Relaxed structures from a DFT study of interstitial F in HfSiO4 (I41/amd)

They can include metastable forms and reference structures, such as a clean host or a free molecule. Learned potentials proposed many of the starting structures, and made any amorphous part.

A periodic cell (FHf16O64Si16, charge -1), relaxed in r2SCAN with forces of up to 0.11 eV/Å left:
97
Lattice="6.5812 -6.5812 5.9708 6.5812 6.5812 5.9708 -6.5812 -6.5812 5.9708" pbc="T T T"
F 1.552 0.547 2.287
O 1.171 -1.821 2.619
O -1.256 -1.657 2.657
Si -0.017 -1.664 3.713
Hf 3.187 1.649 3.688
O 3.27 -2.852 4.12
O 3.241 -0.427 4.115
O -0.034 -2.852 4.821
O 0.049 -0.414 4.761
Hf -0.005 -4.924 5.205
Si 3.274 -1.643 5.202
O -2.066 -4.852 5.567
O 2.054 -4.926 5.628
O 4.46 -4.881 5.584
O 4.476 1.625 5.613
O -4.486 -5.055 5.658
O 2.053 1.598 5.651
O 2.069 -1.656 6.294
O 4.496 -1.653 6.278
Si -3.225 -4.983 6.697
Si 3.28 -4.94 6.698
Hf 6.573 -1.688 6.722
Hf -0.01 -1.635 6.694
Si 3.28 1.623 6.707
Hf 6.532 4.948 6.7
O 6.267 -6.146 7.035
O -0.012 -6.139 7.121
O 6.664 -3.774 7.113
O -0.011 -3.709 7.127
O 6.571 0.402 7.123
O 6.532 2.838 7.086
O -2.856 -6.179 7.723
O 3.264 -6.169 7.762
O -3.349 -3.759 7.776
O 3.299 -3.735 7.791
O 3.293 0.41 7.792
O 3.265 2.845 7.783
Hf -3.316 -8.2 8.184
Hf 3.263 -8.239 8.193
Si 6.713 -5 8.237
Si -0.022 -4.926 8.211
Hf 3.28 -1.66 8.196
Si 6.566 1.637 8.181
O -1.235 -8.274 8.626
O 1.196 -8.227 8.616
O -1.233 -1.655 8.6
O 1.206 -1.656 8.607
O 5.354 -1.683 8.6
O 7.781 -1.636 8.649
O 1.215 -4.95 9.272
O 5.398 -5.03 9.273
O -1.219 -4.877 9.312
O 5.348 1.652 9.254
O 7.783 1.66 9.264
O 7.669 -4.363 9.506
Si -0.017 -8.25 9.701
Hf 3.315 -4.955 9.679
Si -0.017 -1.658 9.679
Si 6.546 -1.639 9.712
Hf 3.278 1.634 9.697
Hf 9.86 1.659 9.681
O 3.239 -9.45 10.105
O 3.267 -7.02 10.103
O 3.257 -2.876 10.108
O 9.897 -2.859 10.093
O 3.313 -0.448 10.097
O 9.856 -0.426 10.111
O -0.024 -0.44 10.749
O 0.002 -9.461 10.786
O -0.022 -7.03 10.772
O -0.008 -2.858 10.772
O 6.551 -0.386 10.753
O 6.404 -2.765 10.876
Hf -0.028 -11.547 11.225
Si 3.267 -8.235 11.183
Hf -0.028 -4.945 11.172
Hf 6.556 -4.861 11.191
Si 3.266 -1.657 11.184
Si 9.842 -1.654 11.178
O 2.052 -4.946 11.597
O 4.479 -4.943 11.591
O 8.614 -1.664 12.244
O 2.061 -8.229 12.276
O 4.49 -8.233 12.255
O 4.464 -1.685 12.278
O 11.045 -1.681 12.267
O 2.045 -1.594 12.262
Si 3.266 -4.941 12.674
Hf 6.53 -1.63 12.696
O 6.563 -6.164 13.103
O 6.581 -3.724 13.115
O 3.28 -3.719 13.747
O 3.273 -6.16 13.755
Hf 3.268 -8.239 14.173
Si 6.575 -4.95 14.184
O 5.348 -4.942 15.248
O 7.793 -4.956 15.261
